Calculated properties

At the PET-OMat-S (machine-learned potential) level, CdZnS2 [P3m1, no. 156] shows a shear modulus (Hill average) of 23.30 GPa, a Young's modulus (Hill average) of 61.75 GPa, an elastic constant C11 of 87.95 GPa, an elastic constant C12 of 44.25 GPa, an elastic constant C13 of 38.92 GPa and an elastic constant C33 of 111.4 GPa. At the rigid-ion Morse (force field) level, Mg4GeSiO8 [P3m1, no. 156] shows a shear modulus (Hill average) of 49.31 GPa, a Young's modulus (Hill average) of 128.6 GPa, an elastic constant C11 of 145.7 GPa, an elastic constant C12 of 80.87 GPa, an elastic constant C13 of 64.83 GPa and an elastic constant C33 of 311.9 GPa. At the PET-OMAD-S (machine-learned potential) level, Na3PSe3 [P213, no. 198] shows a shear modulus (Hill average) of 10.47 GPa, a Young's modulus (Hill average) of 26.77 GPa, an elastic constant C11 of 32.83 GPa, an elastic constant C12 of 13.78 GPa, an elastic constant C44 of 11.15 GPa and a Poisson's ratio (Hill average) of 0.278. At the SevenNet-0 (machine-learned potential) level, TiVCu3Cd3 [P4mm] (remark: doubtful: it relaxed to a cell whose proportions differ from the given one's by over 8%) shows a shear modulus (Hill average) of 26.64 GPa, a Young's modulus (Hill average) of 72.87 GPa, an elastic constant C11 of 125.7 GPa, an elastic constant C12 of 64.91 GPa, an elastic constant C13 of 81.64 GPa and an elastic constant C33 of 120.4 GPa. At the LDA level, CdZnSSe [Pmm2] shows a shear modulus (Hill average) of 23.93 GPa, a Young's modulus (Hill average) of 64.29 GPa, a Poisson's ratio (Hill average) of 0.344, a longitudinal speed of sound in a polycrystal of 4.381 km/s and a transverse speed of sound in a polycrystal of 2.139 km/s. According to PET-OMat-S (machine-learned potential), HfNbTi2O8 [C222, no. 21] has a shear modulus (Hill average) of 39.74 GPa and a Young's modulus (Hill average) of 110.9 GPa. At the GFN1-xTB (tight binding) level, W3MoS8 [P-6m2] (remark: doubtful: it relaxed to a cell whose proportions differ from the given one's by over 8%) shows a shear modulus (Hill average) of 34.11 GPa, a Young's modulus (Hill average) of 86.29 GPa, an elastic constant C11 of 191.3 GPa, an elastic constant C12 of 39.35 GPa and an elastic constant C13 of 13.77 GPa. According to r2SCAN, iridium triantimonide [Im-3, no. 204] has a shear modulus (Hill average) of 68.89 GPa, a Young's modulus (Hill average) of 170.5 GPa, an elastic constant C11 of 219.6 GPa, an elastic constant C12 of 52.61 GPa and an elastic constant C44 of 60.58 GPa. According to MACE-MPA-0 (machine-learned potential), CoPdSi4 [I41/amd, no. 141] has a shear modulus (Hill average) of 19.27 GPa, a Young's modulus (Hill average) of 55.51 GPa, an elastic constant C11 of 169.9 GPa, an elastic constant C12 of 163.3 GPa, an elastic constant C13 of 137.8 GPa and an elastic constant C33 of 183.7 GPa. According to rVV10, zinc-blende GaN [F-43m] has a shear modulus (Hill average) of 99.52 GPa and a Young's modulus (Hill average) of 248.4 GPa. Experimentally, GaN (F-43m) has a Young's modulus of 293 GPa (film, Berkovich nanoindentation). Experimentally, GaN (P63mc) has a shear modulus of 118 GPa. According to r2SCAN, niobium monophosphide [I41md, no. 109] has a shear modulus (Hill average) of 114.2 GPa, a Young's modulus (Hill average) of 286.5 GPa, an elastic constant C11 of 339.1 GPa, an elastic constant C12 of 147.9 GPa, an elastic constant C13 of 125.7 GPa and an elastic constant C33 of 280.9 GPa. Experimentally, it has a C11 of 350 GPa (tetragonal non-centrosymmetric, single crystal, 77 K, ultrasound pulse-echo) and a C33 of 280 GPa (tetragonal, 1.8 K, ultrasound pulse-echo with density). According to PET-OMat-S (machine-learned potential), NaLiW2O4 [C2/m, no. 12] has a shear modulus (Hill average) of 61.42 GPa and a Young's modulus (Hill average) of 153.2 GPa. According to MACE-MPA-0 (machine-learned potential), PbSi4Ge5 [R3m, no. 160] has a shear modulus (Hill average) of 30.91 GPa, a Young's modulus (Hill average) of 80.57 GPa, an elastic constant C11 of 115.3 GPa, an elastic constant C12 of 44.54 GPa, an elastic constant C13 of 42.85 GPa and an elastic constant C33 of 124.3 GPa. According to SevenNet-0 (machine-learned potential), Cd3Cu4O7 [Imm2] has a shear modulus (Hill average) of 23.93 GPa, a Young's modulus (Hill average) of 65.89 GPa, a Poisson's ratio (Hill average) of 0.377, a longitudinal speed of sound in a polycrystal of 4.212 km/s, a transverse speed of sound in a polycrystal of 1.875 km/s and an elastic Debye temperature of 273.2 K. At the SevenNet-l3i5 (machine-learned potential) level, PtAg4 [Immm, no. 71] shows a shear modulus (Hill average) of 31.69 GPa and a Young's modulus (Hill average) of 87.20 GPa. According to SevenNet-l3i5+D3(BJ) (machine-learned potential), MgTiO3 [Pm-3m] has a shear modulus (Hill average) of 85.60 GPa, a Young's modulus (Hill average) of 223.1 GPa, an elastic constant C11 of 355.6 GPa, an elastic constant C12 of 105.2 GPa, an elastic constant C44 of 66.08 GPa and a Poisson's ratio (Hill average) of 0.303. At the PBEsol level, PbSn4S5 [I4/mmm, no. 139] shows a shear modulus (Hill average) of 31.84 GPa, a Young's modulus (Hill average) of 81.40 GPa, an elastic constant C11 of 103.9 GPa, an elastic constant C12 of 65.09 GPa, an elastic constant C13 of 15.42 GPa and an elastic constant C33 of 151.4 GPa. According to MACE-MPA-0 (machine-learned potential), CuZn3O4 [Amm2, no. 38] has a shear modulus (Hill average) of 29.75 GPa, a Young's modulus (Hill average) of 82.38 GPa, a Poisson's ratio (Hill average) of 0.385, a longitudinal speed of sound in a polycrystal of 5.402 km/s, a transverse speed of sound in a polycrystal of 2.338 km/s and an elastic Debye temperature of 340.2 K. At the r²SCAN+rVV10 level, NbCo2 [Fd-3m, no. 227] (remark: doubtful: a missing or small moment may come from starting with too little spin, or none) shows a shear modulus (Hill average) of 133.3 GPa, a Young's modulus (Hill average) of 341.8 GPa, an elastic constant C11 of 411.8 GPa, an elastic constant C12 of 186.7 GPa and an elastic constant C44 of 149.2 GPa. Measurements on NbCo2 (Fd-3m) find a Young's modulus of 290 GPa (nanoindentation). According to GFN1-xTB (tight binding), wurtzite aluminium arsenide (same cell size and shape as GaAs) has a shear modulus (Hill average) of 25.51 GPa, a Young's modulus (Hill average) of 60.84 GPa, an elastic constant C11 of 69.56 GPa, an elastic constant C12 of 18.12 GPa, an elastic constant C13 of 8.81 GPa and an elastic constant C33 of 86.44 GPa. Measurements on unstrained AlAs (F-43m) find a shear modulus of 42.4 GPa and a Young's modulus of 116 GPa. At the LAK level, gallium(III) antimonide shows a shear modulus (Hill average) of 26.57 GPa, a Young's modulus (Hill average) of 65.50 GPa, an elastic constant C11 of 62.52 GPa, an elastic constant C12 of 29.96 GPa and an elastic constant C44 of 36.90 GPa. When GaSb (F-43m) is measured, the shear modulus is 35.4 GPa (zincblende, isotropic polycrystal average), the Young's modulus is 76 GPa (sphalerite), the C11 is 88.5 GPa (ZnS type, single crystal, adiabatic), the C12 is 40.4 GPa (single crystal, 298 K, adiabatic) and the C44 is 43.3 GPa (cubic, 298 K). At the MACE-MPA-0 (machine-learned potential) level, RhAuBi4 [I422, no. 97] shows a shear modulus (Hill average) of 10.06 GPa, a Young's modulus (Hill average) of 28.82 GPa, an elastic constant C11 of 95.13 GPa, an elastic constant C12 of 59.24 GPa, an elastic constant C13 of 61.65 GPa and an elastic constant C33 of 84.85 GPa. According to PBEsol, Co4SiGe3 [R3] has a shear modulus (Hill average) of 95.57 GPa, a Young's modulus (Hill average) of 246.7 GPa, an elastic constant C11 of 330.2 GPa, an elastic constant C12 of 136.2 GPa, an elastic constant C13 of 123.9 GPa and an elastic constant C33 of 341.0 GPa. At the MACE-MPA-0 (machine-learned potential) level, Co4NiSi10 [Immm, no. 71] shows a shear modulus (Hill average) of 70.65 GPa, a Young's modulus (Hill average) of 188.8 GPa, a Poisson's ratio (Hill average) of 0.336, a longitudinal speed of sound in a polycrystal of 7.654 km/s, a transverse speed of sound in a polycrystal of 3.802 km/s and an elastic Debye temperature of 539.8 K. At the PBEsol level, magnesium silicon nitride [P3m1, no. 156] shows a shear modulus (Hill average) of 82.43 GPa, a Young's modulus (Hill average) of 210.8 GPa, an elastic constant C11 of 298.0 GPa, an elastic constant C12 of 110.7 GPa and an elastic constant C13 of 71.69 GPa. When MgSiN2 (Pna21) is measured, the shear modulus is 113 GPa (powder) and the Young's modulus is 281 GPa (ceramic). At the PBE level, barium tritelluride [P-421m, no. 113] shows a shear modulus (Hill average) of 15.37 GPa, a Young's modulus (Hill average) of 38.03 GPa, an elastic constant C11 of 42.43 GPa, an elastic constant C12 of 26.76 GPa and an elastic constant C13 of 12.59 GPa. According to PET-OMat-S (machine-learned potential), Ge2Sc2Te5 [P-3m1, no. 164] has a shear modulus (Hill average) of 14.41 GPa, a Young's modulus (Hill average) of 38.01 GPa, an elastic constant C11 of 69.30 GPa, an elastic constant C12 of 27.70 GPa, an elastic constant C13 of 20.91 GPa and an elastic constant C33 of 45.54 GPa. According to EAM (force field), PtAgCu2 [R3m, no. 160] has a shear modulus (Hill average) of 40.20 GPa, a Young's modulus (Hill average) of 110.2 GPa, an elastic constant C11 of 228.4 GPa, an elastic constant C12 of 124.4 GPa, an elastic constant C13 of 93.68 GPa and an elastic constant C33 of 202.1 GPa. According to vdW-DF-cx+U, cubic hafnium dioxide has a shear modulus (Hill average) of 119.0 GPa, a Young's modulus (Hill average) of 311.0 GPa, an elastic constant C11 of 589.5 GPa, an elastic constant C12 of 108.6 GPa and an elastic constant C44 of 71.13 GPa. When HfO2 (P21/c) is measured, the shear modulus is 109.2 GPa (powder, sonic resonance at room temperature). When HfO2 (phase not stated) is measured, the Young's modulus is 220 GPa. According to PET-OMAD-S (machine-learned potential), Al3PAs2 [Imm2, no. 44] has a shear modulus (Hill average) of 37.44 GPa, a Young's modulus (Hill average) of 95.76 GPa, a Poisson's ratio (Hill average) of 0.279, a Vickers hardness (empirical estimate) of 5.654 GPa, a longitudinal speed of sound in a polycrystal of 6.091 km/s and a transverse speed of sound in a polycrystal of 3.374 km/s. According to r2SCAN, In2AlP3 [I-4m2] has a shear modulus (Hill average) of 39.44 GPa, a Young's modulus (Hill average) of 100.8 GPa, an elastic constant C11 of 137.5 GPa, an elastic constant C12 of 32.11 GPa and an elastic constant C13 of 58.00 GPa. According to MACE-MPA-0 (machine-learned potential), CoNi3Cu2Sn6 [P-3m1, no. 164] has a shear modulus (Hill average) of 38.11 GPa, a Young's modulus (Hill average) of 100.8 GPa, an elastic constant C11 of 136.0 GPa, an elastic constant C12 of 84.32 GPa, an elastic constant C13 of 63.06 GPa and an elastic constant C33 of 156.2 GPa.